Calculated properties

- lanthanum stannate pyrochlore, -3% [110] uniaxial strain: DFT-PBEsol volume per atom 13.7 A^3/atom
- CdNi5 (P-62m): DFT-PBEsol D<sub>calc</sub> 9.488 g/cm^3, average nearest-neighbor distance 2.472 Å, a 4.478 Å, c-axis lattice parameter 4.090 Å, average Cd-site bond length (12 nearest neighbors) 2.621 Å
- Hf<sub>10</sub>In<sub>6</sub>N (P-31m): DFT-PBEsol ΔE<sub>f</sub> -0.40 eV atom⁻¹
- ordered Al<sub>0.8</sub>Ga<sub>0.2</sub>P<sub>0.6</sub>As<sub>0.4</sub> (Cm): GFN1-xTB (tight binding) Debye temperature (elastic) 390.9 K
- Mn<sub>3</sub>FeNi<sub>2</sub> (P4/mmm): MEAM (force field) volume per atom 11.8 A^3/atom
- Ba6Ni5O15 (R32), +2% biaxial strain in the (10-10) plane: DFT (r2SCAN) net spin moment 0.08 μ_B/atom
- ordered YTe<sub>0.5</sub>S<sub>0.5</sub> (R3m): AM05 mean density of states in a window of roughly ±0.2 eV centred on E<sub>F</sub> 0.189 states/eV per atom, mean magnitude of the group velocity on the Fermi surface 3.195 10⁵ m/s
- CrP<sub>2</sub>Se<sub>6</sub> (R3): DFT (LDA) net spin moment 0.22 μ_B/atom
- Au<sub>2</sub>Ag<sub>4</sub>Sn<sub>3</sub> (P-1): DFT-PBEsol volume per atom 19.7 A^3/atom
- YPd<sub>2</sub>Mg<sub>3</sub> (P6/mmm): DFT-PBEsol bulk modulus B 76 GPa
- NiFe<sub>3</sub>O<sub>6</sub> (Cmmm): DFT-PBEsol net spin moment 0.22 μ_B/atom
- BaMgO<sub>2</sub> (P4/mmm): hybrid DFT (HSE06) volume per atom 16.5 A^3/atom
- fcc Ar (Fm-3m), at 1.5 GPa: r²SCAN+D3(BJ) electron effective mass 0.51 mₑ; vs experimental value: Ar (solid, Fm-3m) at ambient pressure: electron mass 0.45 m_e (from Wannier series of methyl iodide impurity, impurity absorption spectra)
- SrBi<sub>2</sub>SnO<sub>6</sub> (R3): EV93 electron effective mass 1.20 mₑ
- Y<sub>3</sub>Au<sub>2</sub>Pd<sub>3</sub> (P-62m): SG4 ΔE<sub>f</sub> -0.84 eV atom⁻¹
- La<sub>2</sub>AgAuO<sub>4</sub> (P-1), +2% [010] uniaxial strain: DFT (r2SCAN) electron effective mass 0.62 mₑ
- Ti2Pt2InSb (I-42d): DFT-PBEsol calculated E<sub>g</sub> 0.74 eV
- Co<sub>2</sub>PdAl<sub>4</sub> (Imm2): r²SCAN+rVV10 mean density of states in a window of roughly ±0.2 eV centred on E<sub>F</sub> 0.480 states/eV per atom
- GdCuAl<sub>4</sub>Ge<sub>2</sub> (R-3m): PET-OMat-S (machine-learned potential) elastic stiffness c44 42.91 GPa, Poisson's ratio (Hill) 0.248, longitudinal sound velocity v<sub>l</sub> (polycrystalline) 5.028 km s⁻¹, polycrystalline transverse sound velocity 2.912 km s⁻¹, Debye temperature (elastic) 358.8 K
- ReFe<sub>2</sub>Al (F-43m): DFT-PBEsol net spin moment 0.70 μ_B/atom
- Ga<sub>3</sub>In<sub>4</sub>As<sub>4</sub>Sb<sub>3</sub> (R3m), (0001) biaxial strain, ε = +2%: hybrid DFT (HSE06) calculated minimum vertical band gap 0.229 eV
- infinite-layer GdNiO<sub>2</sub>: DFT (LDA) mean density of states in a window of roughly ±0.2 eV centred on E<sub>F</sub> 0.453 states/eV per atom, mean magnitude of the group velocity on the Fermi surface 3.418 10⁵ m/s, DOS spin polarization near E<sub>F</sub> -30.94 %, maximum local spin moment 6.805 μB
- Ba<sub>2</sub>PbS<sub>3</sub> (P-3m1), ordered, space group P-3m1, 17% unlike pairs: DFT-PBEsol total energy minus that of the P-3m1 configuration in which 33% of pairs are unlike 0.631 meV/atom
- NaCrHfO<sub>4</sub> (Pmc2<sub>1</sub>): PBE+U net spin moment 0.43 μ_B/atom
- As1 Br1 Sr2 (R-3m): HISS Debye temperature (elastic) 218.2 K
- Fe<sub>3</sub>CuSi<sub>4</sub> (R3): rMS-RPBEl mean density of states in a window of roughly ±0.2 eV centred on E<sub>F</sub> 0.606 states/eV per atom, DOS spin polarization near E<sub>F</sub> -68.78 %, maximum local spin moment 0.449 μB
- Mo<sub>2</sub>Co (I4/mcm), -0.75% [110] uniaxial strain: SevenNet-0 (machine-learned potential) elastic strain energy 0.221 meV/atom, σ (uniaxial, tension positive) -0.674 GPa
- Co2CrGaO6 (R3): vdW-DF-C09 net spin moment 0.30 μ_B/atom
- Pb<sub>3</sub>CdSSe<sub>3</sub> (P4mm), (001) biaxial strain, ε = -1%: DFT-PBEsol elastic strain energy 2.642 meV/atom, mean in-plane stress (negative in compression) -1.557 GPa
- Pt<sub>5</sub>ZnP (P4/mmm), at p = 2.5 GPa: DFT (r2SCAN) a 3.878 Å, c-axis lattice parameter 6.922 Å, D<sub>calc</sub> 17.09 g/cm^3, average nearest-neighbor distance 2.512 Å, minimum first-shell coordination distance d<sub>min</sub> of Pt 2.421 Å, distance from platinum to the furthest atom in its first coordination sphere 2.795 Å
- ordered Mg<sub>2</sub>Si<sub>0.5</sub>Ge<sub>0.5</sub>O<sub>4</sub> (F-43m), (001) biaxial strain, ε = +1.5%: rigid-ion Morse (force field) volume per atom 10.2 A^3/atom
- lithium hexafluoromolybdate(IV) (Li<sub>2</sub>MoF<sub>6</sub>) (P312), (0001) biaxial strain, ε = -1.5%: OFR2 volume per atom 10.8 A^3/atom; vs experimental value: unstrained Li2MoF6 (P42/mnm): volume 11.21 Å³/atom (diffraction)